Simulation summary

With PBEsol, we obtain for a neutral phosphorus vacancy (V_{P}) (next to 4 In) in In5AlP2As4 (P3m1) (48-atom cell) (remark: doubtful: the moment doesn't fit the electron count, so bands are partly filled on this k-mesh) a total magnetization of the cell of 0.691 Bohr magnetons and a largest local magnetic moment (spin contribution) of 0.042 Bohr magnetons.
Calculations on the Y6MoSb2(10-10) surface (P-62m) (14.0 Å film) with PBEsol+DMFT yield a calculated electronic band gap of 0.00 eV.
With r2SCAN, we obtain for the (110) surface of Sr2HgGe (Fm-3m) (8.2 Å film) a specific surface energy of 0.66 J m⁻².
With HSE06, we obtain for Ni substituting for Al in MoAl12 (Im-3) (4.17% Ni) an electronic DOS in a window of about ±0.4 eV centered on the Fermi energy of 0.379 states/eV per atom.
With rVV10, we obtain for a sheet of CdHgTe2 (P21/c) (2 layers) an electron affinity (EA) of 4.64 eV.
With AM05, we obtain for neutral antisite tin on the lead sublattice (Sn_{Pb}) in PbBi2SnO6 (R-3) (40-atom cell, from the pure elements) a formation energy of 0.23 eV.
With HSE06, we obtain for Ga5SbAs2Se3 (Pmm2) a bulk modulus B of 46 GPa.
Calculations on GaSb (gallium antimonide) (R-3m) with r²SCAN+SOC (remark: doubtful: it includes the strain energy of another functional's geometry) yield a ΔHf of -0.15 eV/atom. Experimentally, GaSb (F-43m) has a formation enthalpy of -41.9 kJ/mol.
With optPBE-vdW, we obtain for Sr3Ag2Zn2P4 (P-3m1) an electronic DOS in a window of about ±0.4 eV centered on the Fermi energy of 0.121 states/eV per atom.
With optB88-vdW, we obtain for a substitutional bismuth impurity at the tin site (Bi_{Sn}) in SnGeSe3 (P-31m) (1 in 6) (remark: doubtful: the cells may differ in a second way, such as a distortion that only some of them made, so their differences needn't come from the stated change) an electronic DOS in a window of about ±0.4 eV centered on the Fermi energy of 0.296 states/eV per atom.
With LDA, we obtain for a substitutional gallium impurity at the zinc site (Ga_{Zn}) (site 2 of 4) in Zn4S3Se (Pmc21) (1 in 16) (remark: doubtful) a total magnetization of the cell of 0.480 Bohr magnetons and a largest local magnetic moment (spin contribution) of 0.136 Bohr magnetons.
Calculations on BaSrTiSnO6 (F-43m) with r2SCAN (remark: doubtful) yield a directionally averaged hole effective mass (harmonic mean) of 1.131 m₀.
Calculations on the (11-20) surface of Ti2AgCu3 (P3m1) (6.7 Å film) with r2SCAN yield an electronic DOS in a window of about ±0.2 eV centered on the Fermi energy of 0.815 states/eV per atom.
Calculations on MgPdAu6 (Fmmm) with PET-OMAD-S (machine-learned potential) yield a V/N of 16.5 Å³/atom.
Calculations on Ta2V2C3 (P-1) with AM05 yield a calculated electronic band gap of 0.00 eV.
Calculations on Au4GaSnSb2 (I4/mmm) with PET-MAD-S 1.6 (machine-learned potential) yield a ΔHf of 0.00 eV/atom.
Calculations on a neutral interstitial oxygen atom (O_{i}) in Nb10Mo (C2/m) (33-atom cell) with HSE06 yield an electronic DOS in a window of about ±0.4 eV centered on the Fermi energy of 0.921 states/eV per atom.
Calculations on HfMn4In (F-43m) with HSE06 yield an electronic DOS in a window of about ±0.4 eV centered on the Fermi energy of 0.468 states/eV per atom, a DOS spin polarization near EF of -43.15 % and a largest local magnetic moment (spin contribution) of 4.130 Bohr magnetons.
With PBEsol, we obtain for the Ti4NbCN4(110) surface (I4/mmm) (8.5 Å film) a vacuum work function of 3.09 eV.
Calculations on WCu4 (C2/m) with r2SCAN yield a V/N of 12.7 Å³/atom.
With r²SCAN+rVV10, we obtain for Mg3Ir2Ag (P4/mmm) an electronic DOS in a window of about ±0.2 eV centered on the Fermi energy of 0.284 states/eV per atom.
With TPSS, we obtain for Sb substituting for Sn in SnC (R-3m) (1 in 14) an electronic DOS in a window of about ±0.4 eV centered on the Fermi energy of 0.214 states/eV per atom.
Calculations on a neutral oxygen vacancy (V_{O}) in YbBi2O4I (P4/mmm) (32-atom cell, from the pure elements) with HSE06 (remark: doubtful: it includes the strain energy of another functional's geometry) yield a formation energy of 0.84 eV.
With r2SCAN, we obtain for Ta substituting for In (7-fold site) in Pd3In7 (Im-3m) (1 in 28) an electronic DOS in a window of about ±0.4 eV centered on the Fermi energy of 0.279 states/eV per atom.
With HSE12s, we obtain for the Cd2HgTe3(010) surface (Cmc21) (11.9 Å film) an ionization potential of 5.66 eV.
Calculations on CdHgZn8Se6Te4 (C2) with SevenNet-0 (machine-learned potential) yield a ΔHf of -0.56 eV/atom.
Calculations on the YGa6(101) surface (P4/nbm) (4.6 Å film) with HSE06 (remark: doubtful) yield an electronic DOS in a window of about ±0.2 eV centered on the Fermi energy of 0.492 states/eV per atom.
With r2SCAN, we obtain for a neutral Pd vacancy in BaPdSn (P213) (24-atom cell, from the pure elements) a formation energy of 1.44 eV.
With r2SCAN, we obtain for the Ir2CoAl(11-20) surface (P3m1) (8.1 Å film) an electronic DOS in a window of about ±0.2 eV centered on the Fermi energy of 0.793 states/eV per atom, a DOS spin polarization near EF of 1.26 % and a largest local magnetic moment (spin contribution) of 1.994 Bohr magnetons.
With r²SCAN+SOC, we obtain for Ru substituting for Sn in SnS2 (I41/amd) (1 in 8) a calculated largest spacing between adjacent energy levels near the Fermi level of 0.682 eV and a calculated E_gap (HOMO-LUMO) of 0.081 eV. When undoped SnS2 (P-3m1) is measured, the band gap is 2.14 eV (300 K, optical absorption).
Calculations on La4HfZrRu2As4O4 (I-42m) with r2SCAN yield an electronic DOS in a window of about ±0.4 eV centered on the Fermi energy of 0.263 states/eV per atom and a mixing energy relative to La2ZrRuAs2O2 and La2HfRuAs2O2 in the P-4m2 structure of -0.127 meV atom⁻¹.
Calculations on Mg3SSe2 (Immm) with HSE06 yield an a-axis length of 3.797 Å, a lattice parameter b of 5.381 Å, a c of 11.41 Å, a density ρ of 3.744 g/cm3, a ⟨dNN⟩ of 2.655 Å and a smallest interatomic separation of 2.618 Å.